1. normal spinel Ga$_{2}$MgO$_{4}$, -2% biaxial strain in the (001) plane: GFN1-xTB (tight binding) volume per atom 10.9 Å^3/atom
2. scheelite-type TcRbO$_{4}$ in No. 88: DFT-PBEsol a-axis length 5.821 Å, unit cell dimension c 13.10 Å, density 3.703 g/cm³, average nearest-neighbor distance ⟨d$_{NN}$⟩ 1.912 Å; vs measured: a = 5.758, c = 13.54 Å (diffraction)
3. C40 VSi2 in P6422: DFT (LDA) bulk modulus 193 GPa; vs measured: bulk modulus 167.2 GPa (single crystal, Hill average of measured single-crystal elastic constants)
4. cubic Na3Sb in Fm-3m: DFT-PBEsol G$_{Hill}$ 11.60 GPa, modulus of elasticity (Hill average) 29.72 GPa, elastic modulus C$_{11}$ 26.61 GPa, elastic modulus C$_{12}$ 20.58 GPa, elastic modulus C$_{44}$ 25.96 GPa
5. orthorhombic Pt$_{2}$PdTe$_{3}$ in No. 36, +2% biaxial strain in the (001) plane: DFT-PBE volume per atom 22.9 Å^3/atom
6. Cu2ScGaO4 in P-3m1: DFT-PBE density 5.192 g/cm³, average nearest-neighbor distance ⟨d$_{NN}$⟩ 1.906 Å, a-axis length 3.134 Å, unit cell dimension c 11.50 Å, ⟨d⟩ from the Sc site to its 6 NNs 2.099 Å
7. orthorhombic TiVSi$_{4}$ in No. 38: PET-OMat-S (machine-learned potential) formation energy per atom -0.43 eV per atom
8. cubic PtNi$_{3}$ in No. 221, on the lattice of Ni3Fe: PW91 average DOS within approximately ±0.2 eV of the Fermi level 1.563 states/eV per atom, spin polarization near the Fermi level -47.84 %, largest atomic spin magnetic moment 0.546 Bohr magnetons